As measured, Zn3V2O8 (orthorhombic ambient phase, Cmce) has a bulk modulus of 120 GPa (300 K, high-pressure synchrotron powder XRD).
Q: What does a learned potential, Reuss's bound at 300 K, on a structure that the potential relaxed and DFT didn't give for Zn3V2O8 [P4332]?
A: The K$_{R}$ (300 K, MLIP) is 118.5 GPa.

Q: What does PET-OMat, Reuss's bound at 300 K, on a structure that the potential relaxed and DFT didn't give for monoclinic TbThW$_{2}$C$_{3}$ [Cm, monoclinic]?
A: The K$_{R}$ (300 K, MLIP) is 158.4 GPa.

Experiment gives In2S3 (I41/amd) a bulk modulus of 63 GPa (powder, high-pressure X-ray diffraction).
Task: estimate the a learned potential, Reuss's bound at 300 K, on a structure that the potential relaxed and DFT didn't result for orthorhombic indium(III) sulfide [Pbcn, orthorhombic].
Answer: K$_{R}$ (300 K, MLIP) 89.7 GPa

Task: estimate the a learned potential, Reuss's bound at 300 K, on a structure that the potential relaxed and DFT didn't result for cubic Li$_{5}$Lu$_{3}$Pd$_{8}$ [Pm$\bar{3}$m, cubic].
Answer: K$_{R}$ (300 K, MLIP) 86.1 GPa